MoMnB8 [P2/m, No. 10] / DFT (PBE) / net magnetization 0.07 μ_B/atom
Li4Au3Cu3Ge2 [Cm], +1.2% biaxial strain in the (010) plane / PET-MAD-S 1.6 (machine-learned potential) / E_strained − E_unstrained 1.932 meV atom⁻¹ / mean in-plane normal stress in the tension-positive convention 1.574 GPa
Ti2Se3S, sheet, +3% biaxial strain in its plane / hybrid DFT (HSE06) / electron affinity (EA) 5.36 eV
CaMg4Sc [P-6m2, No. 187] / MACE-MPA-0 (machine-learned potential) / bulk modulus 36 GPa
Li8TiGeO8 [Amm2, No. 38] / PBEsol0 / computed band gap E_g 6.87 eV
CsLuAg8Sb4 [C2/m, No. 12] / DFT (PBE) / density 8.151 g/cm³ / average distance from each atom to its closest neighbor 2.902 Å / lattice parameter a 17.79 Å / cell parameter along the b axis 4.498 Å / cell parameter along the c axis 8.924 Å / lattice angle β of the conventional cell 108.9 degrees
graphite (C) [P63/mmc, No. 194], (0001) in-plane biaxial strain of -0.5% / GFN1-xTB (tight binding) / volume 8.5 A^3/atom [measured: unstrained C (P63/mmc): volume = 8.82 Å³/atom (diffraction)]
MnCoBi [Pnma, No. 62] / DFT (PBEsol) / heat of formation 0.34 eV per atom
Al2AsSb [R3m] / DFT (r2SCAN) / electron effective mass m* 0.13 m0
Ti3IrSi4 [Pm], -1.6% biaxial strain in the (001) plane / DFT (r2SCAN) / longest Ir bond length in the first coordination shell 2.647 Å / perpendicular strain ε_⊥ along the (001) normal 2.111 %
HgZnPt2F12 [P-1] / DFT (PBEsol) (remark: doubtful) / hole effective mass (harmonic mean over directions) 3.237 m0
VMoN2 [P-3m1, No. 164] / AM05 / computed band gap E_g 0.00 eV